diindium monoxide (In2O) in Pn-3m, No. 224 by DFT (PBE) (remark: without LO-TO splitting) → highest-frequency Γ mode without LO–TO splitting 255 cm^-1
TiWO5 in Pmm2 by PET-OMAD-S (machine-learned potential) (remark: without LO-TO splitting) → highest-frequency Γ mode without LO–TO splitting 953 cm^-1
rhombohedral germanium(II) telluride by PET-MAD-S 1.6 (machine-learned potential) (remark: without LO-TO splitting) → highest-frequency Γ mode without LO–TO splitting 147 cm^-1; vs experimental value: highest zone-centre phonon 122 cm⁻¹ (rhombohedral, A1 mode, Raman)
Lu2Pt8GaSb in R3m by SevenNet-0 (machine-learned potential) (remark: without LO-TO splitting) → highest-frequency Γ mode without LO–TO splitting 250 cm^-1
AuPd2Ag in Cmmm, No. 65 by PET-OMat-S (machine-learned potential) (remark: without LO-TO splitting) → highest-frequency Γ mode without LO–TO splitting 183 cm^-1
HfWSi2 in P-6m2, No. 187 by DFT (PBE) (remark: without LO-TO splitting) → highest-frequency Γ mode without LO–TO splitting 391 cm^-1
ScAl2B5P8 in Cm by PET-OMAD-S (machine-learned potential) (remark: without LO-TO splitting) → highest-frequency Γ mode without LO–TO splitting 683 cm^-1
TiMoS3Se in P3m1 by GFN1-xTB (tight binding) (remark: doubtful: it relaxed to a cell whose proportions differ from the given one's by over 8%; without LO-TO splitting) → highest-frequency Γ mode without LO–TO splitting 359 cm^-1
SnHfO4 in Cmmm, No. 65, (001) in-plane biaxial strain of +1% by DFT (PBEsol) (remark: without LO-TO splitting) → highest-frequency Γ mode without LO–TO splitting 744 cm^-1
rock-salt gallium mononitride, (001) in-plane biaxial strain of -1.5% by DFT (PBE) (remark: without LO-TO splitting) → highest-frequency Γ mode without LO–TO splitting 281 cm^-1; vs experimental value: unstrained GaN (F-43m): highest zone-centre phonon 552 cm⁻¹
fluorite-type cobalt disilicide in Fm-3m, No. 225, uniaxial strain ∥ [111]: +2% by DFT (LDA) (remark: without LO-TO splitting) → highest-frequency Γ mode without LO–TO splitting 348 cm^-1
MnHgSi in F-43m, No. 216, using the AuMnSi cell parameters by SevenNet-l3i5 (machine-learned potential) (remark: without LO-TO splitting) → highest-frequency Γ mode without LO–TO splitting 223 cm^-1
CSiO4 in P2_1, No. 4 by MACE-MPA-0 (machine-learned potential) (remark: without LO-TO splitting) → highest-frequency Γ mode without LO–TO splitting 1208 cm^-1
Ni3Pt3Fe2 in Pmmm, No. 47 by PET-OMat-S (machine-learned potential) (remark: without LO-TO splitting) → highest-frequency Γ mode without LO–TO splitting 264 cm^-1
AlInCu2O4 in P-3m1, No. 164, using the Cu2GaAlO4 cell parameters by DFT (PBE) (remark: without LO-TO splitting) → highest-frequency Γ mode without LO–TO splitting 827 cm^-1
K2S3 in Cmc21 by PET-MAD-S 1.6 (machine-learned potential) (remark: without LO-TO splitting) → highest-frequency Γ mode without LO–TO splitting 462 cm^-1